cubic TaPtCuZn intermetallic (space group F-43m) | HSE06 | average DOS within approximately ±0.2 eV of the Fermi level: 0.151 states/eV per atom | mean Fermi velocity ⟨vF⟩: 3.189 10⁵ m/s | VRH shear modulus G: 43.50 GPa | Hill-averaged Young's modulus: 121.7 GPa | elastic stiffness constant C11: 213.2 GPa | elastic stiffness constant C12: 193.2 GPa
MgCdSSe (space group R3m) | r2SCAN | calculated minimum vertical band gap: 1.893 eV
trigonal SrCdS2O8 (space group P-3m1) | HSE06 (remark: without LO-TO splitting) | highest phonon wavenumber at q = 0 (without LO–TO splitting): 1226 cm-1
tetragonal SiS2 (space group I-42d) | r2SCAN | lattice parameter a: 5.546 Å | unit cell dimension c: 8.695 Å | D_calc: 2.290 g/cc | average nearest-neighbor distance: 2.136 Å; vs measured: a = 5.42, c = 8.718 Å (X-ray diffraction); SiS2 (orthorhombic, Ibam): density = 2.02 g/cm³
trigonal In2AlAs2Sb (space group P3m1) | PBEsol | elastic stiffness constant C44: 23.58 GPa | polycrystalline Poisson's ratio ν (Hill average): 0.293 | estimated Vickers hardness (empirical correlation): 3.895 GPa | isotropic aggregate VP: 4.137 km s⁻¹ | transverse sound velocity vt of the polycrystalline aggregate: 2.238 km s⁻¹ | elastic-constant Debye temperature TD: 243.8 K
monoclinic MgSnO3 (magnesium tin oxide) (space group P21/m), biaxially strained by +1.5% in the (001) plane | HSE06+D3(BJ) | calculated minimum vertical band gap: 3.514 eV | ΔE vs. the undeformed cell: 2.727 meV per atom | mean in-plane normal stress in the tension-positive convention: 2.162 GPa
NaAu2Cl3 (space group I4/mmm) | MS0 (remark: doubtful: it relaxed to a cell whose proportions differ from the given one's by over 8%) | formation energy from the elements: -0.47 eV per atom
Ga7Sb5As2 (space group R3m) | r²SCAN+D3(BJ)-ATM+SOC | atomic volume: 26.8 Å³/atom
orthorhombic InS (indium sulfide) (space group Pnnm), biaxially strained by -1.6% in the (001) plane | TASK (remark: doubtful: the result may owe much to the strain of another method's geometry) | calculated band gap: 2.40 eV; vs measured: unstrained InS (β, orthorhombic, Pnnm): band gap = 2.07 eV (indirect)
Sr2TeI2 (space group P-3m1), -1% biaxial strain in the (0001) plane | r²SCAN+D3(BJ) | atomic volume: 41.7 Å³/atom
tetragonal YAu2In2 intermetallic (space group I4/mmm) | PBEsol | ρλ along the c-axis: 19.28 10⁻¹⁶ Ω m²
monoclinic Ba2CaZnC4O12 (space group Pm) | PBEsol | calculated band gap: 3.60 eV